Simulation summary

Y2RuNiZn (space group Imm2, #44) | r2SCAN meta-GGA | atomic volume: 19 Å^3/atom
AgCu2PS4 (space group Pmn21), +1.6% uniaxial strain along [010] | HSE06 hybrid DFT | calculated bandgap energy: 2.4 eV
V2AsC MAX phase | r2SCAN+rVV10 | mean density of states in a window of roughly ±0.2 eV centred on EF: 0.537 states/eV per atom
MoNi6Zn (space group P4/mmm, #123) | HSE06 hybrid DFT (remark: without LO-TO splitting) | top zone-centre optical mode: 287 cm⁻¹
NbWRuC3 (space group Cm, #8) | DFT (PBEsol) | lowest optical-branch frequency at the BZ center (negative for an imaginary mode): 185.0 cm⁻¹ | electron-phonon interaction constant lambda: 0.371 | 300 K electron mean free path: 6.589 nm
CsRbCa2Sb2 (space group P4mm, #99) | PET-OMat-S (machine-learned potential) | lowest optical-branch frequency at the BZ center (negative for an imaginary mode): 44.10 cm⁻¹
B4PAsSb2 (space group R3m, #160) | N12 | atomic volume: 15 Å^3/atom
CaScNi2As2 (space group P-3m1, #164) | vdW-DF-C09 (remark: doubtful: it includes the strain energy of another functional's geometry) | formation enthalpy: -0.9 eV/atom
Si (space group Ia-3, #206), -0.5% (111) biaxial strain | WC | calculated bandgap energy: 0.0 eV; vs experimental value: unstrained Si (BC8, Ia-3): band gap 0.03 eV (direct)
Ni2CuZn5 (space group I4/mmm, #139) | r2SCAN+rVV10 | calculated bandgap energy: 0.0 eV
Ti2MoZr6N3 (space group C2/m), -3% uniaxial strain along [010], other dimensions held | r2SCAN meta-GGA (remark: without LO-TO splitting) | top zone-centre optical mode: 692 cm⁻¹
AlGa3GeAs2Se (space group Cm, #8) | MACE-MPA-0+D3(BJ) (machine-learned potential) | atomic volume: 23 Å^3/atom
RuSi (space group R-3m) | PET-OMAD-S (machine-learned potential) | atomic volume: 12 Å^3/atom
HfTiAg2 (space group P4mm, #99) | r2SCAN meta-GGA | formation enthalpy: -0.1 eV/atom
Cu2MnSiSe4 (space group I-42m) | PET-OMat-S+D3(BJ) (machine-learned potential) (remark: without LO-TO splitting) | top zone-centre optical mode: 399 cm⁻¹
Na2HgBi (space group Cmcm) | HSE06 hybrid DFT | formation enthalpy: -0.3 eV/atom
In2Al2AsSb3 (space group Pmm2, #25) | DFT (PBEsol) | longitudinal acoustic velocity (polycrystalline average): 4.134 km/s | transverse elastic wave velocity in the polycrystal: 2.268 km/s | Debye temperature (elastic): 242.2 K
MgSn2 (space group C2/c, #15), at the lattice parameters of MgIn2 | N12 | mean density of states in a window of roughly ±0.2 eV centred on EF: 0.449 states/eV per atom
RhCu2Al (space group F-43m, #216) | HSE06 hybrid DFT | mean density of states in a window of roughly ±0.2 eV centred on EF: 0.331 states/eV per atom | mean Fermi velocity ⟨vF⟩: 8.267 10⁵ m/s | c11: 157.0 GPa | c12: 170.7 GPa | c44: 98.74 GPa
HfTa3C2N2 (space group P3m1, #156) | MACE-MPA-0 (machine-learned potential) | formation enthalpy: -0.8 eV/atom
Sc2SnO5 (space group Cmc2_1, #36) | MACE-MPA-0 (machine-learned potential) (remark: without LO-TO splitting) | top zone-centre optical mode: 648 cm⁻¹
Ba2In3Ge (space group R-3m) | WC | mean density of states in a window of roughly ±0.2 eV centred on EF: 0.448 states/eV per atom
Ca2SnSe3 (space group P-3m1, #164) | DFT (PBEsol) (remark: doubtful: it relaxed to a cell whose proportions differ from the given one's by over 8%) | atomic volume: 26 Å^3/atom
CuCrO2 (space group Cmcm, #63), pressurized to 1.5 GPa | PBEsol+DMFT | maximum PM-phase persistent d-shell moment: 2.885 μB | largest instantaneous d-shell moment m_inst: 3.036 μB
MgZn4O5 (space group I-4m2, #119) | r2SCAN meta-GGA | lowest optical-branch frequency at the BZ center (negative for an imaginary mode): 89.48 cm⁻¹ | average high-frequency dielectric constant: 3.983 | n_avg (long-wavelength limit, mean over directions): 1.996
CuAlSe2 (space group P6_3/mmc, #194) | r2SCAN meta-GGA | low-frequency dielectric constant: 10; vs experimental value: CuAlSe2 (I-42d): static permittivity 8.28 (in the basal plane, polarised infrared reflectivity)
CsRbLi3Br5 (space group Cm) | DSH | calculated bandgap energy: 7.3 eV
HfIr2Ga (space group I4/mmm, #139), -2.4% (001) biaxial strain | r2SCAN meta-GGA | cell length a: 4.088 Å | unit-cell parameter c: 7.292 Å | D_calc: 17.24 g/cc | average nearest-neighbor distance: 2.739 Å | shortest Hf–neighbor distance in the first coordination shell: 2.739 Å | largest Hf–ligand distance in the first coordination shell: 2.890 Å
NaLiSn2Br6 (space group R3, #146) | DFT-LDA | hole effective mass (harmonic mean over directions): 0.812 m_e
Ca2La4Pd3Pt3 (space group I4/mmm, #139) | r2SCAN meta-GGA | mean density of states in a window of roughly ±0.4 eV centred on EF: 0.530 states/eV per atom | Γ-point frequency of the computational cell's topmost phonon branch: 201.3 cm⁻¹ | mixing enthalpy with respect to P4/mmm CaLa2Pd3 and P4/mmm CaLa2Pt3: -10.86 meV atom⁻¹
KAlSnO4 (space group I-4, #82) | r2SCAN meta-GGA | low-frequency dielectric constant: 6
SrPd (space group R-3m, #166) | vdW-DF3-opt2 | calculated bandgap energy: 0.0 eV